Relaxed structures from a DFT study of interstitial Fe in Sb2Te3 (R-3m)

They can include metastable forms and reference structures, such as a clean host or a free molecule. Learned potentials proposed many of the starting structures, and made any amorphous part.

A periodic cell (FeSb38Te57, charge +1, atomic moments summing to 3 μB), relaxed in r2SCAN+rVV10:
96
Lattice="-4.2864 9.8991 -10.3073 -15.0026 3.7122 0 -4.2864 12.3739 10.3073" pbc="T T T"
Sb -12.874 12.338 -8.381
Sb -8.58 12.334 -8.381
Sb -17.17 12.375 -8.377
Te -4.299 7.42 -6.706
Te -15.011 11.131 -6.7
Te -10.717 11.116 -6.696
Te -6.425 11.12 -6.704
Te -17.142 14.842 -6.694
Te -12.853 14.8 -6.691
Te -8.582 14.836 -6.694
Te -10.723 6.196 -3.684
Te -6.425 6.2 -3.682
Te -17.137 9.903 -3.67
Te -12.853 9.9 -3.685
Te -8.569 9.894 -3.688
Te -4.276 9.892 -3.678
Te -15.009 13.608 -3.662
Te -10.71 13.604 -3.678
Te -6.43 13.615 -3.692
Te -12.866 17.24 -3.748
Te -17.166 17.315 -3.684
Te -8.557 17.32 -3.678
Sb -12.858 19.804 -2.088
Sb -12.863 4.969 -1.988
Sb -8.569 4.968 -2.019
Sb -4.271 4.983 -1.995
Sb -14.972 8.67 -1.987
Sb -10.707 8.667 -2.007
Sb -6.42 8.67 -2.002
Sb -17.143 12.368 -1.984
Sb -12.853 12.388 -2.014
Sb -8.562 12.376 -2.012
Sb -19.288 16.094 -2.019
Sb -15.04 16.093 -1.981
Sb -10.645 16.087 -1.971
Sb -6.417 16.092 -1.995
Sb -17.157 19.786 -1.974
Sb -8.552 19.789 -1.978
Te -14.989 18.564 -0.056
Te -10.723 18.564 -0.059
Te -12.861 22.274 -0.052
Te -10.716 3.729 -0.016
Te -6.431 3.713 -0.033
Te -2.144 3.7 -0.045
Te -12.847 7.43 -0.018
Te -8.572 7.416 -0.038
Te -4.296 7.431 -0.017
Te -14.985 11.127 -0.005
Te -10.727 11.142 -0.037
Te -6.43 11.144 -0.032
Te -12.855 14.845 -0.025
Te -8.575 14.841 -0.044
Te -17.163 14.853 -0.028
Te -19.289 18.553 -0.033
Te -21.445 22.282 -0.049
Te -17.145 22.261 -0.047
Sb -8.585 9.897 1.815
Sb -15 6.176 1.929
Sb -10.699 6.153 1.933
Sb -12.872 9.908 1.937
Sb -4.287 9.925 1.946
Sb -15.009 13.612 1.929
Sb -10.757 13.596 1.927
Sb -17.123 17.334 1.906
Sb -12.868 17.314 1.928
Sb -8.604 17.317 1.917
Sb -19.3 21.032 1.932
Sb -15.011 21.03 1.927
Sb -10.729 21.025 1.921
Sb -6.455 6.161 1.951
Sb -17.167 9.902 1.952
Sb -6.412 13.592 1.964
Te -15.008 8.658 3.612
Te -6.489 8.7 3.646
Te -8.572 12.306 3.636
Te -17.149 12.379 3.62
Te -12.879 12.392 3.618
Te -19.257 16.106 3.618
Te -15.002 16.092 3.608
Te -10.724 16.08 3.606
Te -6.434 16.087 3.607
Te -17.147 19.804 3.599
Te -12.862 19.798 3.603
Te -10.642 8.695 3.664
Fe -8.561 9.814 5.431
Te -10.774 11.16 6.549
Te -6.387 11.165 6.524
Te -15.002 11.141 6.636
Te -17.147 14.861 6.64
Te -12.855 14.872 6.633
Te -8.575 14.879 6.628
Te -19.294 18.58 6.641
Sb -14.992 13.625 8.303
Sb -10.685 13.664 8.327
Sb -6.439 13.667 8.332
Te -4.293 12.377 10.268

A periodic cell (FeSb38Te57, charge +3, atomic moments summing to 4.2 μB), relaxed in r2SCAN+rVV10:
96
Lattice="-4.2864 9.8991 -10.3073 -15.0026 3.7122 0 -4.2864 12.3739 10.3073" pbc="T T T"
Te -4.286 9.901 -10.295
Sb -12.917 12.322 -8.353
Sb -8.555 12.329 -8.325
Sb -17.162 12.364 -8.35
Te -4.283 7.421 -6.666
Te -15.016 11.112 -6.656
Te -10.719 11.14 -6.66
Te -6.412 11.124 -6.653
Te -17.149 14.836 -6.67
Te -12.861 14.813 -6.717
Te -8.599 14.823 -6.701
Te -10.737 6.174 -3.679
Te -6.454 6.183 -3.699
Te -17.152 9.906 -3.673
Te -12.875 9.916 -3.688
Te -8.595 9.899 -3.691
Te -4.301 9.893 -3.683
Te -15.021 13.614 -3.696
Te -10.739 13.626 -3.689
Te -6.446 13.591 -3.698
Te -17.168 17.338 -3.708
Te -12.879 17.331 -3.675
Te -8.563 17.327 -3.65
Sb -15.081 16.096 -2.093
Sb -8.581 4.934 -2.033
Sb -12.854 4.962 -1.966
Sb -4.296 4.981 -2.034
Sb -14.974 8.705 -1.967
Sb -10.72 8.66 -2.018
Sb -6.443 8.668 -2.014
Sb -17.161 12.363 -1.989
Sb -12.876 12.389 -2.026
Sb -8.592 12.378 -2.016
Sb -19.335 16.066 -2.003
Sb -10.706 16.11 -2.018
Sb -6.427 16.064 -2.021
Sb -17.195 19.833 -2.023
Sb -12.9 19.751 -1.925
Sb -8.402 19.736 -1.823
Te -6.447 11.139 -0.065
Te -10.72 3.696 -0.025
Te -6.435 3.684 -0.001
Te -2.153 3.779 0.008
Te -12.867 7.428 -0.017
Te -8.599 7.409 -0.047
Te -4.293 7.421 -0.035
Te -10.748 11.135 -0.046
Te -15.02 11.15 -0.016
Te -17.152 14.853 -0.036
Te -12.887 14.862 0.004
Te -8.59 14.862 -0.046
Te -19.288 18.563 -0.036
Te -15.028 18.553 0.005
Te -10.737 18.557 -0.007
Te -21.387 22.235 -0.01
Te -17.149 22.262 -0.022
Te -12.874 22.262 -0.002
Sb -6.468 5.974 1.798
Sb -8.675 9.844 1.822
Sb -4.295 9.87 1.824
Sb -10.908 13.675 1.786
Sb -6.461 13.67 1.815
Sb -17.017 17.387 1.838
Sb -10.749 6.162 1.943
Sb -12.915 9.888 1.942
Sb -15.007 6.182 1.964
Sb -17.171 9.943 2.007
Sb -15.053 13.605 1.961
Sb -8.591 17.324 1.962
Sb -12.838 17.356 2
Sb -19.251 20.989 2.003
Sb -10.714 21.025 1.964
Sb -14.985 21.09 1.964
Te -15.014 8.667 3.647
Te -10.729 8.656 3.594
Te -6.446 8.685 3.591
Te -17.192 12.396 3.642
Te -12.886 12.395 3.597
Te -8.551 12.352 3.59
Te -19.354 16.059 3.617
Te -15.018 16.099 3.625
Te -10.73 16.079 3.613
Te -6.443 16.071 3.607
Te -17.122 19.784 3.638
Te -12.866 19.82 3.659
Fe -6.463 11.114 4.422
Te -15.009 11.139 6.614
Te -10.721 11.127 6.628
Te -12.854 14.837 6.619
Te -17.151 14.839 6.676
Te -8.563 14.861 6.667
Te -19.308 18.582 6.677
Te -6.413 11.17 6.927
Sb -10.702 13.55 8.282
Sb -14.969 13.635 8.328
Sb -6.405 13.823 8.476

A periodic cell (FeSb38Te57, charge +2, atomic moments summing to 3.7 μB), relaxed in r2SCAN+rVV10:
96
Lattice="-4.2864 9.8991 -10.3073 -15.0026 3.7122 0 -4.2864 12.3739 10.3073" pbc="T T T"
Sb -17.157 12.382 -8.366
Sb -12.874 12.35 -8.366
Sb -8.571 12.375 -8.337
Te -4.285 7.42 -6.652
Te -15.01 11.135 -6.659
Te -10.715 11.138 -6.653
Te -6.417 11.143 -6.652
Te -12.867 14.821 -6.661
Te -17.136 14.85 -6.665
Te -8.591 14.855 -6.656
Te -10.733 6.191 -3.713
Te -6.433 6.194 -3.714
Te -17.144 9.906 -3.698
Te -12.866 9.912 -3.712
Te -8.577 9.891 -3.725
Te -4.29 9.889 -3.716
Te -15.017 13.618 -3.689
Te -10.714 13.622 -3.699
Te -6.437 13.606 -3.729
Te -17.165 17.313 -3.703
Te -12.855 17.303 -3.734
Te -8.562 17.316 -3.695
Sb -8.583 4.95 -2.04
Sb -12.88 4.956 -1.994
Sb -4.286 4.985 -1.995
Sb -14.988 8.673 -1.991
Sb -10.731 8.662 -2.031
Sb -6.445 8.657 -2.017
Sb -17.177 12.366 -2.005
Sb -12.873 12.398 -2.03
Sb -8.584 12.366 -2.031
Sb -19.321 16.079 -2.034
Sb -15.073 16.101 -1.981
Sb -6.424 16.077 -2.014
Sb -17.182 19.76 -1.956
Sb -12.844 19.807 -1.959
Sb -8.523 19.762 -1.961
Sb -10.627 16.083 -1.94
Te -21.441 22.277 -0.053
Te -10.718 3.726 -0.011
Te -6.434 3.716 -0.027
Te -2.145 3.715 -0.04
Te -12.854 7.436 -0.024
Te -8.578 7.421 -0.038
Te -4.297 7.439 -0.015
Te -15.001 11.143 0.001
Te -10.725 11.146 -0.032
Te -6.428 11.148 -0.03
Te -8.572 14.845 -0.047
Te -17.161 14.861 -0.028
Te -12.858 14.854 -0.004
Te -19.294 18.556 -0.034
Te -15.003 18.563 -0.027
Te -10.716 18.565 -0.026
Te -17.148 22.266 -0.031
Te -12.861 22.285 -0.022
Sb -8.602 9.898 1.802
Sb -10.698 6.145 1.928
Sb -14.987 6.193 1.942
Sb -12.901 9.934 1.931
Sb -15.005 13.634 1.944
Sb -10.782 13.611 1.921
Sb -6.469 6.16 1.953
Sb -17.167 9.939 1.973
Sb -4.296 9.93 1.953
Sb -6.401 13.583 1.997
Sb -17.12 17.341 1.955
Sb -12.853 17.335 1.973
Sb -8.579 17.315 1.962
Sb -19.267 21.04 1.962
Sb -10.702 21.045 1.977
Sb -14.996 21.055 1.966
Te -15.007 8.675 3.644
Te -12.884 12.398 3.646
Te -10.722 16.087 3.65
Te -6.427 16.086 3.65
Te -10.656 8.7 3.666
Te -6.489 8.688 3.666
Te -8.585 12.318 3.662
Te -17.162 12.393 3.657
Te -19.273 16.102 3.666
Te -15.007 16.104 3.662
Te -17.147 19.814 3.657
Te -12.86 19.813 3.665
Fe -8.575 9.874 5.356
Te -14.991 11.135 6.603
Te -6.428 11.145 6.562
Te -10.733 11.151 6.567
Te -17.148 14.848 6.613
Te -12.846 14.857 6.606
Te -8.57 14.88 6.614
Te -19.303 18.58 6.622
Sb -14.992 13.6 8.291
Sb -10.677 13.664 8.336
Sb -6.454 13.692 8.355
Te -4.292 12.377 10.282

A periodic cell (FeSb38Te57, atomic moments summing to 2.2 μB), relaxed in r2SCAN+rVV10:
96
Lattice="-4.2864 9.8991 -10.3073 -15.0026 3.7122 0 -4.2864 12.3739 10.3073" pbc="T T T"
Sb -17.152 12.354 -8.328
Sb -12.85 12.351 -8.331
Sb -8.564 12.367 -8.348
Te -6.43 11.133 -6.654
Te -4.285 7.409 -6.637
Te -15.005 11.128 -6.636
Te -10.709 11.128 -6.645
Te -17.184 14.821 -6.586
Te -12.826 14.827 -6.587
Te -8.579 14.845 -6.64
Te -8.561 9.903 -3.753
Te -10.7 6.165 -3.747
Te -6.412 6.181 -3.69
Te -17.129 9.892 -3.677
Te -12.867 9.907 -3.749
Te -4.33 9.896 -3.697
Te -14.993 13.596 -3.683
Te -10.71 13.607 -3.692
Te -6.448 13.583 -3.684
Te -17.127 17.3 -3.698
Te -12.816 17.31 -3.689
Te -8.556 17.319 -3.687
Sb -10.699 8.667 -2.142
Sb -12.841 4.954 -2.002
Sb -8.566 4.961 -1.989
Sb -4.275 4.955 -1.97
Sb -14.983 8.666 -2.001
Sb -6.418 8.668 -2.009
Sb -17.129 12.364 -1.968
Sb -12.855 12.366 -1.995
Sb -8.568 12.366 -1.999
Sb -19.316 16.051 -1.971
Sb -15.005 16.087 -1.999
Sb -10.694 16.077 -1.978
Sb -6.408 16.085 -2.002
Sb -17.155 19.782 -2.014
Sb -12.851 19.798 -2.001
Sb -8.562 19.803 -1.988
Te -10.712 3.648 -0.06
Te -15.051 11.16 -0.059
Te -6.438 3.738 0.003
Te -2.122 3.716 -0.009
Te -12.807 7.448 0.006
Te -4.305 7.437 -0.005
Te -8.63 7.458 0.011
Te -10.721 11.065 0.005
Te -6.382 11.158 -0.046
Te -12.847 14.824 -0.009
Te -8.563 14.819 -0.004
Te -17.14 14.851 -0.013
Te -19.276 18.552 -0.016
Te -14.99 18.558 -0.024
Te -10.705 18.553 -0.017
Te -21.421 22.259 -0.017
Te -17.138 22.262 -0.011
Te -12.846 22.271 -0.011
Fe -10.692 8.659 1.607
Sb -10.713 6.043 2.011
Sb -14.978 6.192 1.974
Sb -6.45 6.196 1.991
Sb -17.163 9.888 1.982
Sb -4.272 9.899 1.992
Sb -12.972 9.957 2.017
Sb -8.448 9.968 2.03
Sb -15 13.617 1.977
Sb -10.716 13.59 1.975
Sb -6.426 13.618 1.984
Sb -17.144 17.321 1.962
Sb -12.853 17.316 1.953
Sb -8.571 17.309 1.96
Sb -19.285 21.022 1.959
Sb -14.998 21.022 1.957
Sb -10.707 21.031 1.963
Te -15.044 8.627 3.718
Te -6.392 8.649 3.736
Te -17.14 12.373 3.682
Te -12.86 12.411 3.721
Te -8.566 12.42 3.728
Te -19.272 16.092 3.681
Te -14.994 16.082 3.663
Te -10.712 16.08 3.656
Te -6.423 16.087 3.671
Te -17.138 19.794 3.667
Te -12.847 19.788 3.66
Te -10.725 8.677 4.022
Te -14.998 11.089 6.593
Te -6.408 11.141 6.611
Te -10.7 11.18 6.625
Te -17.127 14.857 6.621
Te -12.845 14.868 6.634
Te -8.561 14.859 6.63
Te -19.275 18.56 6.607
Sb -14.99 13.628 8.334
Sb -10.703 13.631 8.34
Sb -6.412 13.613 8.316
Te -19.267 16.091 10.292

A periodic cell (FeSb38Te57, charge +1, atomic moments summing to 2.9 μB), relaxed in r2SCAN+rVV10 with forces of up to 0.11 eV/Å left:
96
Lattice="-4.2864 9.8991 -10.3073 -15.0026 3.7122 0 -4.2864 12.3739 10.3073" pbc="T T T"
Sb -12.87 12.347 -8.364
Sb -8.57 12.345 -8.364
Sb -17.159 12.379 -8.365
Te -4.295 7.42 -6.666
Te -15.014 11.132 -6.659
Te -10.715 11.124 -6.661
Te -6.425 11.125 -6.663
Te -17.139 14.845 -6.661
Te -12.861 14.803 -6.658
Te -8.583 14.841 -6.653
Te -12.841 17.22 -3.791
Te -10.721 6.192 -3.726
Te -6.425 6.195 -3.72
Te -17.138 9.902 -3.71
Te -12.855 9.899 -3.723
Te -8.565 9.89 -3.727
Te -4.281 9.885 -3.721
Te -15.008 13.601 -3.702
Te -10.706 13.607 -3.715
Te -6.433 13.606 -3.729
Te -17.154 17.314 -3.718
Te -8.564 17.311 -3.717
Sb -12.862 19.797 -2.087
Sb -12.868 4.957 -2.008
Sb -8.576 4.955 -2.041
Sb -4.28 4.978 -2.008
Sb -14.982 8.664 -2.007
Sb -10.715 8.659 -2.031
Sb -6.427 8.659 -2.02
Sb -17.157 12.361 -2.008
Sb -12.861 12.381 -2.032
Sb -8.572 12.369 -2.033
Sb -19.297 16.083 -2.041
Sb -15.047 16.088 -1.997
Sb -10.655 16.079 -1.975
Sb -6.429 16.085 -2.015
Sb -17.169 19.781 -1.983
Sb -8.554 19.771 -2.003
Te -21.445 22.278 -0.054
Te -10.715 3.726 -0.019
Te -6.431 3.716 -0.03
Te -2.143 3.704 -0.046
Te -12.848 7.432 -0.023
Te -8.572 7.418 -0.038
Te -4.291 7.433 -0.018
Te -14.992 11.13 -0.008
Te -10.722 11.139 -0.033
Te -6.422 11.145 -0.034
Te -12.857 14.844 -0.021
Te -8.569 14.841 -0.042
Te -17.154 14.852 -0.036
Te -19.285 18.556 -0.039
Te -15.007 18.555 -0.043
Te -10.716 18.558 -0.049
Te -17.15 22.263 -0.046
Te -12.861 22.278 -0.046
Sb -8.578 9.9 1.833
Sb -14.993 6.184 1.945
Sb -10.691 6.159 1.946
Sb -12.875 9.921 1.948
Sb -15.002 13.621 1.943
Sb -10.756 13.609 1.935
Sb -17.119 17.34 1.929
Sb -8.59 17.32 1.936
Sb -15.005 21.042 1.946
Sb -10.715 21.032 1.948
Sb -6.446 6.154 1.959
Sb -17.161 9.912 1.971
Sb -4.287 9.928 1.955
Sb -6.404 13.6 1.981
Sb -12.86 17.324 1.951
Sb -19.288 21.039 1.952
Te -12.882 12.394 3.648
Te -14.999 16.097 3.649
Te -10.724 16.088 3.643
Te -17.147 19.808 3.639
Te -12.865 19.803 3.645
Te -15.003 8.665 3.653
Te -10.648 8.697 3.686
Te -6.485 8.682 3.673
Te -8.581 12.326 3.666
Te -17.156 12.384 3.652
Te -19.272 16.103 3.659
Te -6.428 16.087 3.651
Fe -8.554 9.846 5.439
Te -10.77 11.189 6.522
Te -6.395 11.162 6.519
Te -15.001 11.137 6.596
Te -17.146 14.853 6.595
Te -12.851 14.86 6.596
Te -8.576 14.878 6.595
Te -19.29 18.572 6.599
Sb -15 13.612 8.283
Sb -10.693 13.655 8.322
Sb -6.452 13.669 8.314
Te -4.291 12.374 10.266

A periodic cell (FeSb38Te57, charge +3, atomic moments summing to 4.3 μB), relaxed in r2SCAN+rVV10:
96
Lattice="-4.2864 9.8991 -10.3073 -15.0026 3.7122 0 -4.2864 12.3739 10.3073" pbc="T T T"
Te -19.286 13.615 -10.294
Sb -12.901 12.33 -8.334
Sb -8.552 12.346 -8.297
Sb -17.149 12.368 -8.329
Te -12.865 14.824 -6.678
Te -8.606 14.842 -6.654
Te -4.287 7.418 -6.627
Te -15.013 11.116 -6.62
Te -10.721 11.139 -6.623
Te -6.419 11.131 -6.615
Te -17.153 14.843 -6.642
Te -17.168 17.337 -3.755
Te -10.734 6.168 -3.714
Te -6.446 6.173 -3.739
Te -17.151 9.901 -3.711
Te -12.876 9.909 -3.721
Te -8.59 9.893 -3.726
Te -4.301 9.891 -3.721
Te -15.022 13.619 -3.74
Te -10.737 13.622 -3.726
Te -6.445 13.598 -3.735
Te -12.868 17.342 -3.712
Te -8.568 17.331 -3.685
Sb -4.301 4.966 -2.059
Sb -15.083 16.099 -2.121
Sb -8.591 4.926 -2.05
Sb -12.865 4.953 -1.982
Sb -14.987 8.698 -1.984
Sb -10.732 8.653 -2.037
Sb -6.451 8.655 -2.037
Sb -17.169 12.362 -2.014
Sb -12.89 12.381 -2.045
Sb -8.605 12.374 -2.041
Sb -19.338 16.065 -2.024
Sb -10.715 16.101 -2.035
Sb -6.429 16.061 -2.038
Sb -17.196 19.821 -2.038
Sb -12.899 19.752 -1.929
Sb -8.408 19.726 -1.842
Te -10.751 11.135 -0.05
Te -6.443 11.137 -0.067
Te -10.718 3.695 -0.024
Te -6.438 3.686 0
Te -2.151 3.772 0.005
Te -12.869 7.43 -0.019
Te -8.599 7.41 -0.048
Te -4.29 7.422 -0.038
Te -15.025 11.152 -0.017
Te -17.145 14.855 -0.041
Te -12.896 14.863 0.003
Te -8.583 14.859 -0.049
Te -15.034 18.547 0.014
Te -19.286 18.564 -0.035
Te -10.736 18.553 0
Te -21.386 22.238 -0.007
Te -17.144 22.26 -0.023
Te -12.877 22.272 0.004
Sb -6.458 5.99 1.813
Sb -8.664 9.856 1.839
Sb -4.287 9.882 1.841
Sb -10.899 13.685 1.794
Sb -6.456 13.662 1.847
Sb -17.025 17.378 1.856
Sb -15 6.193 1.983
Sb -10.738 6.168 1.954
Sb -12.907 9.9 1.953
Sb -17.166 9.952 2.026
Sb -15.048 13.619 1.981
Sb -8.577 17.32 1.986
Sb -12.838 17.362 2.018
Sb -19.24 20.994 2.023
Sb -10.704 21.034 1.988
Sb -14.976 21.079 1.986
Te -10.732 8.662 3.627
Te -6.455 8.67 3.633
Te -12.882 12.398 3.631
Te -8.584 12.369 3.635
Te -10.729 16.074 3.649
Te -15.016 8.675 3.682
Te -17.19 12.402 3.676
Te -19.343 16.072 3.667
Te -15.026 16.107 3.662
Te -6.439 16.07 3.653
Te -17.127 19.772 3.673
Te -12.861 19.82 3.698
Fe -6.473 11.12 4.405
Te -15.003 11.141 6.58
Te -10.709 11.116 6.593
Te -17.152 14.838 6.636
Te -12.854 14.834 6.584
Te -8.561 14.846 6.619
Te -19.304 18.576 6.639
Te -6.406 11.158 6.904
Sb -10.709 13.541 8.259
Sb -14.976 13.623 8.311
Sb -6.413 13.805 8.452

A periodic cell (FeSb38Te57, charge +2, atomic moments summing to 3.7 μB), relaxed in r2SCAN+rVV10:
96
Lattice="-4.2864 9.8991 -10.3073 -15.0026 3.7122 0 -4.2864 12.3739 10.3073" pbc="T T T"
Sb -12.876 12.336 -8.34
Sb -17.176 12.367 -8.344
Sb -8.574 12.359 -8.311
Te -4.29 7.416 -6.652
Te -15.011 11.134 -6.661
Te -10.715 11.123 -6.651
Te -6.415 11.13 -6.65
Te -17.137 14.835 -6.67
Te -12.858 14.811 -6.661
Te -8.583 14.833 -6.664
Te -8.571 9.894 -3.653
Te -4.283 9.892 -3.65
Te -6.43 13.611 -3.652
Te -12.857 17.366 -3.664
Te -10.729 6.192 -3.645
Te -6.43 6.197 -3.649
Te -17.141 9.903 -3.637
Te -12.854 9.905 -3.648
Te -15.001 13.615 -3.629
Te -10.709 13.616 -3.64
Te -17.163 17.306 -3.649
Te -8.551 17.307 -3.643
Sb -12.865 4.963 -1.953
Sb -8.568 4.962 -1.983
Sb -4.27 4.988 -1.954
Sb -14.973 8.67 -1.958
Sb -10.712 8.666 -1.977
Sb -6.426 8.66 -1.977
Sb -17.152 12.372 -1.966
Sb -12.845 12.39 -1.977
Sb -8.57 12.376 -1.98
Sb -19.298 16.084 -1.978
Sb -15.031 16.104 -1.965
Sb -6.421 16.081 -1.958
Sb -17.153 19.772 -1.954
Sb -8.539 19.78 -1.95
Sb -10.645 16.099 -1.936
Sb -12.848 19.804 -1.851
Te -10.715 3.721 0.019
Te -6.428 3.708 0.004
Te -2.142 3.698 -0.014
Te -12.848 7.427 0.008
Te -8.573 7.421 0
Te -4.292 7.442 0.015
Te -14.987 11.13 0.027
Te -10.717 11.137 0.002
Te -6.429 11.14 0.007
Te -12.852 14.849 0.019
Te -8.576 14.845 -0.011
Te -17.151 14.859 0.006
Te -19.277 18.55 0.003
Te -15.006 18.555 0
Te -10.714 18.559 0.01
Te -21.451 22.281 -0.021
Te -17.141 22.259 -0.011
Te -12.861 22.278 0.012
Te -8.584 22.269 -0.001
Sb -10.705 6.123 1.945
Sb -8.582 9.893 1.886
Sb -4.272 9.928 1.95
Sb -10.788 13.601 1.94
Sb -6.474 6.135 1.954
Sb -14.997 6.173 1.959
Sb -17.166 9.897 1.972
Sb -12.896 9.92 1.953
Sb -15.009 13.614 1.969
Sb -6.394 13.593 1.964
Sb -17.138 17.324 1.992
Sb -12.865 17.322 1.988
Sb -8.583 17.303 1.987
Sb -19.285 21.043 1.967
Sb -15.009 21.035 1.982
Sb -10.719 21.031 1.987
Te -15.006 8.662 3.636
Te -17.154 12.374 3.641
Te -10.725 16.08 3.644
Te -6.428 16.08 3.634
Te -10.674 8.672 3.704
Te -6.45 8.67 3.678
Te -8.575 12.35 3.68
Te -12.876 12.387 3.65
Te -19.271 16.101 3.657
Te -15.003 16.085 3.665
Te -17.155 19.808 3.656
Te -12.862 19.803 3.663
Fe -8.573 9.902 5.117
Te -10.678 11.118 6.638
Te -6.484 11.116 6.617
Te -14.996 11.13 6.667
Te -17.144 14.848 6.675
Te -12.851 14.859 6.673
Te -8.573 14.889 6.671
Te -19.299 18.575 6.675
Sb -14.985 13.606 8.337
Sb -10.671 13.654 8.353
Sb -6.439 13.669 8.366

A periodic cell (FeSb20Te30, charge +2, atomic moments summing to 3.6 μB), relaxed in r2SCAN+rVV10:
51
Lattice="10.7161 -3.7122 0 -4.2864 2.4748 -10.3073 0 14.8487 0" pbc="T T T"
Fe 6.317 11.045 -8.996
Sb 0.006 4.935 -8.367
Sb 4.276 4.881 -8.359
Sb -2.133 8.584 -8.371
Sb 2.14 8.633 -8.363
Sb 2.117 1.248 -8.332
Sb 6.435 1.212 -8.348
Sb -0.056 12.373 -8.319
Sb 4.059 12.475 -8.275
Sb -2.061 16.154 -8.293
Sb 6.413 8.404 -8.237
Te 6.415 3.68 -6.659
Te 0 7.4 -6.663
Te 4.258 0.038 -6.604
Te 2.123 3.707 -6.64
Te -2.148 3.773 -6.607
Te 4.224 7.374 -6.602
Te -2.145 11.097 -6.588
Te 2.061 11.129 -6.605
Te 0.007 14.843 -6.604
Te 6.389 11.158 -6.466
Te 0.023 9.828 -3.804
Te 8.565 9.877 -3.78
Te 2.164 13.603 -3.764
Te 6.432 -1.271 -3.697
Te 0.009 2.446 -3.699
Te 8.584 2.43 -3.739
Te 4.289 2.453 -3.69
Te 6.436 6.147 -3.71
Te 2.15 6.161 -3.688
Te 4.287 9.854 -3.717
Sb -0.022 12.331 -2.211
Sb 8.574 4.903 -2.072
Sb 8.55 -2.495 -2.009
Sb 2.132 1.225 -2.01
Sb 6.412 1.23 -1.989
Sb -0.034 4.93 -2.003
Sb 4.285 4.95 -1.981
Sb 2.139 8.632 -2.03
Sb 6.423 8.646 -2.03
Sb 4.249 12.373 -2.036
Te 4.314 -0.011 -0.057
Te 8.576 7.396 -0.07
Te 8.569 -0.036 -0.025
Te 2.136 3.688 -0.019
Te 6.449 3.714 -0.033
Te -0.007 7.382 -0.015
Te 4.28 7.429 -0.034
Te 6.392 11.131 -0.028
Te 2.103 11.158 -0.013
Te -0.007 14.767 -0.035

A periodic cell (FeSb20Te30, atomic moments summing to 2.4 μB), relaxed in r2SCAN+rVV10 with forces of up to 0.15 eV/Å left:
51
Lattice="10.7161 -3.7122 0 -4.2864 2.4748 -10.3073 0 14.8487 0" pbc="T T T"
Te 0.018 9.899 -10.28
Te 4.307 9.897 -10.293
Te 2.151 13.62 -10.271
Sb 6.443 1.186 -8.369
Sb 0.032 4.93 -8.389
Sb 4.327 4.899 -8.398
Sb 0.019 12.434 -8.359
Sb -2.123 16.108 -8.389
Sb 2.147 1.24 -8.318
Sb -2.15 8.621 -8.342
Sb 2.105 8.699 -8.333
Sb 4.246 12.366 -8.339
Sb 6.442 8.669 -8.082
Te -2.136 3.716 -6.679
Te 6.426 3.706 -6.665
Te 2.145 3.751 -6.662
Te -0.036 7.431 -6.657
Te 4.286 0.017 -6.639
Te 2.107 11.158 -6.624
Te -0.018 14.885 -6.631
Te 4.276 7.397 -6.544
Te -2.075 11.161 -6.493
Te 6.41 11.242 -6.491
Fe 6.466 8.713 -5.376
Te 8.507 9.822 -3.782
Te 6.457 -1.193 -3.7
Te 0.001 2.459 -3.685
Te 4.288 2.484 -3.697
Te 8.573 2.495 -3.68
Te 2.147 6.167 -3.672
Te 6.462 6.262 -3.702
Te 4.377 9.831 -3.721
Te 0.07 9.862 -3.679
Te 2.176 13.569 -3.687
Sb 8.544 -2.425 -2.061
Sb 2.105 1.249 -1.976
Sb 6.412 1.286 -1.986
Sb 4.264 4.952 -1.988
Sb 8.606 4.973 -1.995
Sb 2.182 8.622 -1.95
Sb 0.054 12.309 -1.981
Sb 4.27 12.379 -1.982
Sb -0.023 5.004 -1.939
Sb 6.493 8.656 -1.853
Te 2.146 11.134 -0.063
Te 4.283 -0.02 -0.011
Te 8.569 -0.005 -0.031
Te 2.15 3.728 -0.027
Te 6.449 3.736 -0.009
Te 0.014 7.453 -0.03
Te 10.705 11.122 -0.018
